Computed values

When In₂Au₄Ca [I4/mmm] is calculated with GGA-PBEsol, the volume is 20.2 Å³/atom.
We ran GGA-PBEsol on Ta₃O₈ [Pmma] (+0.75% uniaxial strain along [010]) and found that its volume is 13.5 Å³/atom. When unstrained Ta3O8 (Pmma) is measured, the volume is 13.02 Å³/atom (diffraction).
When Al₆CuPtCo [P4mm] is calculated with GGA-PBEsol, the density of states within about 0.2 eV of the Fermi level is 0.479 states/eV per atom.
We ran SCAN+rVV10 on C₅H₇N₁₁O₆ [P-1] (at 2 GPa) and found that its calculated band gap is 1.77 eV.
We ran DFT-LDA on MgPd5Al4 [P4/mmm] and found that its volume is 14.1 Å³/atom.
When BiPbAu₆ [Pmm2] is calculated with PET-MAD-S 1.6 (machine-learned potential) (remark: doubtful: it relaxed to a cell whose proportions differ from the given one's by over 8%), the bulk modulus is 87 GPa.
When NiPtZr₂Si₄ [Pm] (+3% biaxial strain in the (100) plane) is calculated with GGA-PBEsol, the density of states within about 0.2 eV of the Fermi level is 0.538 states/eV per atom, the energy relative to the unstrained cell is 17.85 meV/atom and the mean in-plane stress, positive in tension is 5.991 GPa.
When Al₂AuSrGe [I4mm] (at 1 GPa) is calculated with GGA-PBEsol, the calculated band gap is 0.00 eV.
When Al₃Ag₄MgCa₂ [P-4m2] is calculated with GGA-PBEsol, the lowest optical phonon at the zone centre (negative if imaginary) is 50.12 cm⁻¹.
When CO2 [Pbcn] is calculated with GAM (remark: doubtful: it includes the strain energy of another functional's geometry), the energy relative to the P42/mnm structure is 3.69 meV/atom.
When Sr₂SiCN₄ [C2/m] is calculated with MACE-MPA-0 (machine-learned potential), the energy of formation is -0.67 eV/atom.
When HgCdS₂ [R3m] is calculated with mBEEF, the volume is 26.0 Å³/atom.